Simulation summary

* ordered Mg₀.₂₅Cd₀.₂₅Zn₀.₅Te (P3m1): GGA-PBEsol average volume per atom 30.8 A^3/atom
* Ba₂SnTe₃ (P3̄m1): GGA-PBEsol average volume per atom 38.3 A^3/atom
* Ti₆Co₂NiPd₃ (Cmmm): GGA-PBEsol average volume per atom 13.9 A^3/atom
* Ta₂W (I4/mmm): r²SCAN average volume per atom 17.2 A^3/atom
* FeCo4Ni3 (R3m): r²SCAN average volume per atom 10.8 A^3/atom
* KAsF₆ (C2/m): HSE06 average volume per atom 16.3 A^3/atom [expt.: KAsF6 (R-3): volume 14.17 Å³/atom (291 K, diffraction)]
* Zr₆InC (R3̄): PET-OMAD-S (machine-learned potential) average volume per atom 20.3 A^3/atom
* Mg₆Si₂SO (C2/m): r²SCAN average volume per atom 17.8 A^3/atom
* Bi₃SbS₂Se₂Te₂ (Pm): PET-OMat-S+D3(BJ) (machine-learned potential) average volume per atom 28.9 A^3/atom
* Cu₇AuIn (Imm2): PET-MAD-S 1.6 (machine-learned potential) average volume per atom 13.3 A^3/atom
* ordered Cd₀.₄Zn₀.₆Se₀.₂S₀.₂Te₀.₆ (Cm): GGA-PBEsol average volume per atom 27.3 A^3/atom
* ordered Sn₂HgSe₁.₅Te₁.₅ (Pm): PET-MAD-S 1.6 (machine-learned potential) average volume per atom 31.6 A^3/atom
* AgAl (Pmmn): GGA-PBEsol average volume per atom 16.1 A^3/atom [expt.: AgAl (R-3m): volume 17.18 Å³/atom (diffraction)]
* CoMgIn₃ (Pm3̄m): r²SCAN average volume per atom 23.7 A^3/atom
* Ti4Ga2Sn3Ge3 (Cm): GGA-PBEsol average volume per atom 17.5 A^3/atom
* Nb₄GeC₂Sb (P6̄m2): PET-OMAD-S (machine-learned potential) average volume per atom 14.8 A^3/atom
* CsHgBrICl (P2₁/m): SevenNet-0 (machine-learned potential) (remark: doubtful: it relaxed to a cell whose proportions differ from the given one's by over 8%) average volume per atom 48.3 A^3/atom
* orthorhombic CsMnO₄: GGA-PBEsol average volume per atom 18.8 A^3/atom [expt.: volume 19.32 Å³/atom (diffraction)]
* La2Ag4AlCdIn2 (P4mm): GGA-PBEsol average volume per atom 22.9 A^3/atom
* LuScNb₂Si₂ (P4mm): r²SCAN average volume per atom 19.2 A^3/atom
* BaIn (Cmcm): GGA-PBEsol average volume per atom 34.4 A^3/atom
* Au₄AgSn (C2/m): GGA-PBEsol average volume per atom 17.8 A^3/atom
* BeZn₂Te₂Se (Cm): HSE06 average volume per atom 24.8 A^3/atom
* Zr (Fm3̄m): EAM (force field) average volume per atom 23.4 A^3/atom [expt.: Zr (Im-3m): volume 23.72 Å³/atom (diffraction)]